Computed values

In$_2$GaBN$_4$ in Pm by HSE06 hybrid DFT => computed smallest direct gap 1.442 eV
GaInPSb in Pmm2, -2% biaxial strain in the (001) plane by r2SCAN0 => computed smallest direct gap 1.050 eV
Hf2GeSiO8 in Cmmm by HSE06@PBE => computed smallest direct gap 3.464 eV
TlAlO2 in Fd-3m by DFT (PBE) => computed smallest direct gap 2.400 eV
GeGa$_2$Sb$_2$S$_7$ in P3m1 by DFT (PBE) => computed smallest direct gap 0.772 eV
HfAl$_2$CdO$_6$ in P-3m1, +3% biaxial strain parallel to (0001) by HSE06@PBE => computed smallest direct gap 3.399 eV
SnTiO$_4$ in Pnc2 by GLLB-SC => computed smallest direct gap 5.151 eV
Mo$_2$WO$_6$ in P3m1 by PBE0@PBE => computed smallest direct gap 2.713 eV
NaPdPSe4 in I4/mcm, -1% biaxial strain parallel to (100) by PBE0@PBE => computed smallest direct gap 2.789 eV
Li$_4$H$_3$O$_3$I in P2$_1$/m by HSE06@PBE => computed smallest direct gap 5.470 eV
AgI-IV, +3% biaxial strain parallel to (001) by DFT-LDA => computed smallest direct gap 1.017 eV; vs measured: unstrained AgI (P63mc): band gap = 2.8 eV
Y$_2$Se$_2$HI in Pmm2, -1.5% biaxial strain parallel to (010) by DFT (PBE) => computed smallest direct gap 0.251 eV
Al$_3$LuC$_3$ in P6$_3$/mmc, lattice fixed to that of ScAl$_3$C$_3$ by r2SCAN meta-GGA => computed smallest direct gap 1.397 eV
ScInN2 in P4/mmm by r2SCAN meta-GGA => computed smallest direct gap 1.310 eV
Al$_2$GaPAs$_2$ in P3m1, +0.75% biaxial strain parallel to (0001) by GW (G₀W₀@PBE) => computed smallest direct gap 1.684 eV
PAsO4 in Pnma, -1.6% biaxial strain in the (001) plane by PBE+rVV10L => computed smallest direct gap 4.793 eV
Y$_2$O$_3$ in P6/mmm, input structure in space group P-62m by HSE06@PBE => computed smallest direct gap 3.966 eV; vs measured: Y2O3 (cubic, Ia-3): band gap = 5.6 eV
anatase TiO$_2$ by HSE06 hybrid DFT => computed smallest direct gap 3.993 eV; vs measured: smallest direct gap = 3.5 eV (anatase)
MnCsI$_3$ in P6$_3$/mmc by r2SCANh => computed smallest direct gap 3.857 eV, largest on-site spin moment 4.510 μ_B; vs measured: ordered moment = 3.7 μB (powder, for Mn, neutron diffraction)
AlYSe$_3$ in R-3c by DFT (PBEsol) => computed smallest direct gap 0.693 eV
SnGe$_2$O$_6$ in C2/c, +0.5% biaxial strain parallel to (001) by DFT (PBE) => computed smallest direct gap 2.183 eV
ordered Ge$_{0.75}$Sn$_{0.25}$Se$_{0.875}$Te$_{0.125}$ in Pm by HSE06@PBE => computed smallest direct gap 0.575 eV
Hf2ZrTiO8 in C222, -0.8% uniaxial strain along [001] by DFT (PBEsol) => computed smallest direct gap 3.083 eV
rock-salt MgSe in Fm-3m by PBE0 => computed smallest direct gap 4.056 eV; vs measured: MgSe (zincblende, F-43m): band gap = 4.0 eV
ordered Sn$_{0.5}$Ge$_{0.5}$O$_2$ in Pmn2$_1$ by HSE06@PBE => computed smallest direct gap 2.366 eV
Ga2AlAsSb2 in Imm2 by vdW-DF-cx (remark: doubtful: the gap is so narrow that the bands may be crossed or inverted) => computed smallest direct gap 0.098 eV
VNb$_2$TaO$_{10}$ in Pm, -0.5% strain applied along the [100] axis by DFT (PBE) => computed smallest direct gap 1.769 eV
ordered GaSe$_{0.5}$S$_{0.5}$ in P-6m2, -1% biaxial strain parallel to (0001) by HSE06@PBE => computed smallest direct gap 2.094 eV
lonsdaleite Si, -0.5% biaxial strain parallel to (10-10) by LAK => computed smallest direct gap 1.693 eV; vs measured: unstrained Si (crystalline silicon, Fd-3m): smallest direct gap = 3.35 eV (E0' transition)
AlB3N4 in Pmm2, at 4.5 GPa by TPSS => computed smallest direct gap 2.732 eV
TlScS$_2$ in P6$_3$/mmc, (10-10) plane strained biaxially by +2.4%, remaining dimensions unchanged by HSE06 hybrid DFT => computed smallest direct gap 2.815 eV
ordered K$_{0.5}$Na$_{0.5}$Cl in P-3m1, -0.75% biaxial strain parallel to (0001) by PBE0 => computed smallest direct gap 7.011 eV